Computed values

In experiments on Sb (R-3m), the highest zone-centre phonon is 150 cm⁻¹ (at room temperature, by Raman spectroscopy, on crystalline antimony of 99.999% purity). At the PET-OMat-S (machine-learned potential) level, rhombohedral antimony (space group No. 166) (under +2.25% shear between [0001] and [1-100]) (remark: without LO-TO splitting) shows a top zone-centre optical mode of 149 1/cm.
At the MACE-MPA-0+D3(BJ) (machine-learned potential) level, bismoclite (bismuth oxychloride) (+1.5% strain applied along the [110] axis) (remark: without LO-TO splitting) shows a top zone-centre optical mode of 466 1/cm.
Experimentally, unstrained TiO2 (anatase, I41/amd) has a highest zone-centre phonon of 639 cm⁻¹ (powder, Raman). According to PBE, anatase (titanium dioxide) (under biaxial strain of +3% in the (001) plane) (remark: without LO-TO splitting) has a top zone-centre optical mode of 540 1/cm.
According to optB88-vdW, bismuth sulfide (space group No. 166) (under biaxial strain of -1.5% in the (0001) plane) (remark: without LO-TO splitting) has a top zone-centre optical mode of 261 1/cm.
At the r2SCAN level, ordered AlAs0.5Sb0.5 (space group No. 160) (+2% strain applied along the [11-20] axis) (remark: without LO-TO splitting) shows a top zone-centre optical mode of 359 1/cm.
According to PET-OMAD-S (machine-learned potential), tungsten trioxide (space group No. 221) (under biaxial strain of -3% in the (110) plane) (remark: without LO-TO splitting) has a top zone-centre optical mode of 723 1/cm.
At the PBE level, LiAlO2 (space group R3m) (remark: without LO-TO splitting) shows a top zone-centre optical mode of 751 1/cm.
In the lab, unstrained Nb3Sb (Pm-3n) shows a highest zone-centre phonon of 264.6 cm⁻¹ (single crystal, 33 K, Raman scattering). At the CHGNet 0.3.0 (machine-learned potential) level, Nb3Sb (space group Pm-3n) (-3.6% biaxial strain in the (001) plane) (remark: without LO-TO splitting) shows a top zone-centre optical mode of 198 1/cm.
According to PBE, a freestanding sheet of vanadium diselenide (keeping the VS2 lattice) (remark: without LO-TO splitting) has a top zone-centre optical mode of 385 1/cm.
According to PET-OMat-S (machine-learned potential), Nb4CrCN4 (space group No. 160) (remark: without LO-TO splitting) has a top zone-centre optical mode of 665 1/cm.
At the PBE level, LaY (space group No. 187) (remark: without LO-TO splitting) shows a top zone-centre optical mode of 94 1/cm.
According to PET-MAD-S 1.6 (machine-learned potential), TaSi3C2Ge2 (space group P3m1) (remark: without LO-TO splitting) has a top zone-centre optical mode of 875 1/cm.
At the PBE+D3(BJ) level, cubic cesium tin bromide (-1% strain applied along the [110] axis) (remark: without LO-TO splitting) shows a top zone-centre optical mode of 57 1/cm.
According to PBE, LaYO3 (space group P3m1) (-1.2% biaxial strain in the (0001) plane) (remark: without LO-TO splitting) has a top zone-centre optical mode of 477 1/cm.
According to PET-MAD-S 1.6+D3(BJ) (machine-learned potential), BaSiN2 (space group R3m) (remark: without LO-TO splitting) has a top zone-centre optical mode of 1077 1/cm.
According to GFN1-xTB (tight binding), Ti (space group P6/mmm) (at 2 GPa) (remark: without LO-TO splitting) has a top zone-centre optical mode of 287 1/cm.
At the r2SCAN level, ruthenium (space group No. 194) (remark: without LO-TO splitting) shows a top zone-centre optical mode of 230 1/cm.
When unstrained Cs2SnCl6 (vacancy-ordered double perovskite, Fm-3m) is measured, the highest zone-centre phonon is 308 cm⁻¹ (powder, Raman spectroscopy). At the PBE level, vacancy-ordered double perovskite Cs2SnCl6 (space group Fm-3m) (on the lattice of Tl2SnCl6) (remark: without LO-TO splitting) shows a top zone-centre optical mode of 290 1/cm.
According to SevenNet-l3i5 (machine-learned potential), Mn2InSb (space group No. 187) (remark: without LO-TO splitting) has a top zone-centre optical mode of 237 1/cm.
At the PET-OMAD-S (machine-learned potential) level, AsSbSTe2 (space group No. 8) (remark: without LO-TO splitting) shows a top zone-centre optical mode of 244 1/cm.
According to LDA, SnGeSi2O8 (space group No. 5) (remark: doubtful: it relaxed to a cell whose proportions differ from the given one's by over 8%; without LO-TO splitting) has a top zone-centre optical mode of 1042 1/cm.
At the PBEsol level, Ga6PAs5 (space group No. 156) (remark: without LO-TO splitting) shows a top zone-centre optical mode of 358 1/cm.
According to PBEsol, SnPbSSe (space group P3m1) (remark: without LO-TO splitting) has a top zone-centre optical mode of 198 1/cm.
According to PBE, Ba3CaF8 (space group Pm-3m) (remark: without LO-TO splitting) has a top zone-centre optical mode of 330 1/cm.